{"compound": "SnC2N2S2", "space_group": "P-1, #2", "method": "r²SCAN+rVV10", "length of lattice vector b [Å]": 5.678, "cell parameter along the c axis [Å]": 10.23, "crystallographic density D_x [g/cm³]": 2.860, "mean nearest-neighbour (NN) spacing [Å]": 1.445, "experimental value": "a = 4.879, b = 5.669, c = 10.184 Å (single crystal, 143 K, single-crystal X-ray diffraction, on the paper's own axes)"}
{"compound": "Sb2Se3", "space_group": "P21/m, #11", "method": "PBEsol", "length of lattice vector b [Å]": 3.987, "cell parameter along the c axis [Å]": 10.53, "crystallographic density D_x [g/cm³]": 5.616, "mean nearest-neighbour (NN) spacing [Å]": 2.737, "β (conventional cell) [degrees]": 97.93, "experimental value": "Sb2Se3 (orthorhombic, Pnma): density 5.81 g/cm³"}
{"compound": "BiNO2F6", "space_group": "Cmmm, #65", "method": "HSE06+D3", "length of lattice vector b [Å]": 7.329, "cell parameter along the c axis [Å]": 5.770, "crystallographic density D_x [g/cm³]": 4.157, "mean nearest-neighbour (NN) spacing [Å]": 1.732, "min. Bi–1NN distance [Å]": 1.985, "maximum distance from Bi to its first-shell neighbors [Å]": 2.000}
{"compound": "orthorhombic SiSe2", "method": "r²SCAN+D3(BJ)", "remark": "doubtful: two programs disagree under rev-vdW-DF2", "length of lattice vector b [Å]": 9.660, "experimental value": "b = 9.68 Å (quoted from Pearson's Handbook, on the paper's own axes)"}
{"compound": "N", "space_group": "C2221", "system": "at 1 GPa", "method": "HSE06+D3", "length of lattice vector b [Å]": 5.942, "crystallographic density D_x [g/cm³]": 1.276, "mean nearest-neighbour (NN) spacing [Å]": 1.102, "experimental value": "N (solid) at ambient pressure: density 1.03 g/cm³ (solidified gas)"}
{"compound": "ScIr2AuB2", "space_group": "Cmmm, #65", "method": "r2SCAN", "remark": "doubtful", "length of lattice vector b [Å]": 9.201, "mean bond length between the Au site and its 4 nearest neighbours [Å]": 2.458}
{"compound": "AuCu", "space_group": "Pmmn, #59", "method": "r2SCAN", "remark": "doubtful: two programs disagree under PBEsol", "length of lattice vector b [Å]": 3.454}
{"compound": "PNO2F6", "space_group": "Cmmm, #65", "system": "at 0.5 GPa", "method": "HSE06+D3", "remark": "doubtful: two programs disagree under rVV10", "length of lattice vector b [Å]": 6.984}
{"compound": "SiO2", "space_group": "Pna21, #33", "method": "r2SCAN", "remark": "doubtful: two programs disagree under PBEsol", "length of lattice vector b [Å]": 6.992}
{"compound": "PdAgC4N4", "space_group": "Cmcm, #63", "method": "r²SCAN+D3(BJ)", "remark": "doubtful: two programs disagree under rVV10", "length of lattice vector b [Å]": 10.53, "cell parameter along the c axis [Å]": 6.335}
{"compound": "CsAsF4", "space_group": "C2, #5", "method": "PBEsol", "length of lattice vector b [Å]": 4.957, "cell parameter along the c axis [Å]": 6.770, "crystallographic density D_x [g/cm³]": 3.686, "mean nearest-neighbour (NN) spacing [Å]": 2.037, "average bond length from Cs to its 10 closest atoms [Å]": 3.235}
{"compound": "Te2O3F2", "space_group": "P-1, #2", "method": "r²SCAN+D3(BJ)", "length of lattice vector b [Å]": 6.243, "cell parameter along the c axis [Å]": 6.848, "crystallographic density D_x [g/cm³]": 5.628, "mean nearest-neighbour (NN) spacing [Å]": 1.917, "min. O–1NN distance [Å]": 1.886, "maximum distance from O to its first-shell neighbors [Å]": 2.133, "experimental value": "a = 5.153, b = 6.257, c = 6.888 Å (single crystal, single-crystal X-ray diffraction, on the paper's own axes)"}
{"compound": "PbBiVO5", "space_group": "P-1, #2", "system": "at 2.5 GPa", "method": "PBEsol", "length of lattice vector b [Å]": 7.008, "cell parameter along the c axis [Å]": 7.120, "crystallographic density D_x [g/cm³]": 7.703, "mean nearest-neighbour (NN) spacing [Å]": 1.909, "min. O–1NN distance [Å]": 1.688, "maximum distance from O to its first-shell neighbors [Å]": 2.208, "experimental value": "PbBiVO5 (P-1): a = 5.609, b = 7.111, c = 7.298 Å (298 K, X-ray and neutron diffraction, on the paper's own axes)"}
{"compound": "BaCu4As2", "space_group": "Cmmm, #65", "system": "at 20 GPa", "method": "r2SCAN", "length of lattice vector b [Å]": 13.91, "crystallographic density D_x [g/cm³]": 8.397, "mean nearest-neighbour (NN) spacing [Å]": 2.441, "min. Cu–1NN distance [Å]": 2.321, "dilatation ΔV/V [%]": -17.14}
{"compound": "HgMoO4", "space_group": "C2/c", "method": "r2SCAN", "length of lattice vector b [Å]": 6.136, "cell parameter along the c axis [Å]": 5.139, "crystallographic density D_x [g/cm³]": 7.241, "mean nearest-neighbour (NN) spacing [Å]": 1.845, "β (conventional cell) [degrees]": 111.6, "experimental value": "a = 11.282, b = 6.055, c = 5.154 Å (structure determination, on the paper's own axes)"}
{"compound": "NaO3", "space_group": "P21", "method": "r2SCAN", "remark": "doubtful: two programs disagree under PBEsol", "length of lattice vector b [Å]": 4.092, "min. O–1NN distance [Å]": 1.340, "maximum distance from O to its first-shell neighbors [Å]": 1.351}